* K2Si2O5 in #9: r2SCAN+D3 lattice parameter a 16.199 Å, b lattice parameter 11.221 Å, length of lattice vector c 9.873 Å, angle β between lattice vectors a and c 115.81 degrees
* AlN in F-43m: r2SCAN0 enthalpy of formation -1.67 eV/atom; vs experiment: AlN (hexagonal, P63mc): formation enthalpy -318 kJ/mol (298.15 K)
* Li2ZnGe in #216: DFT-HSE06 computed energy gap 0.35 eV
* alpha-CsCl: r2SCAN-L (remark: without LO-TO splitting) highest optical phonon frequency at Γ 97 cm⁻¹; vs experiment: CsCl (Pm-3m): highest zone-centre phonon 101 cm⁻¹ (film, far-infrared transmission)